Calculated properties

Cs2Au2I3Cl3 in Fmm2, #42, uniaxial strain ∥ [001]: -3.6% by PBE0@PBE -> calculated band gap 1.69 eV
AuCu2I3 in P3m1, #156, uniaxial strain ∥ [11-20]: -2.4% by PBE+D3(BJ) -> calculated band gap 0.56 eV
Ba2HfPbO6 in P4/mmm, #123, +1.5% (001) biaxial strain by HSE06@PBE (remark: doubtful: the step to a band edge, which was taken from another method's bands, may not hold here) -> calculated band gap 1.80 eV
full-Heusler MnPd2Ge by PW91 -> calculated band gap 0.00 eV
MoS2, two-dimensional structure, in the MoSe2 lattice by HSE -> calculated band gap 1.22 eV
anatase TiO2 in I41/amd, +1.5% biaxial strain in the (001) plane by GGA-PBEsol -> calculated band gap 1.97 eV [observed: unstrained TiO2 (anatase, I41/amd): band gap 3.3 eV (powder, UV-vis diffuse reflectance)]
Pb4Zr2Sb2O13 in Imm2, #44, uniaxial strain ∥ [100]: -2.4% by r²SCAN -> calculated band gap 1.90 eV
Sr2ZrSnO6 in I4/m, #87 by HSE06@PBE -> calculated band gap 6.13 eV
cubic BAs in F-43m, #216, (001) in-plane biaxial strain of +1%, no out-of-plane cell relaxation by GFN1-xTB (tight binding) -> calculated band gap 1.19 eV [observed: unstrained BAs (F-43m): band gap 1.8 eV (approximate value)]
In4AlPAs4 in Cm, -2% biaxial strain in the (010) plane by HSE06@PBE -> calculated band gap 0.91 eV
Hf3VCN3 in Amm2, #38, +4.5% shear, axes [010] and [001] by DFT-LDA -> calculated band gap 0.00 eV
Ir in Fd-3m, #227 by DFT-LDA -> calculated band gap 0.00 eV [observed: Ir (Fm-3m): band gap 0 eV (a metal, no gap)]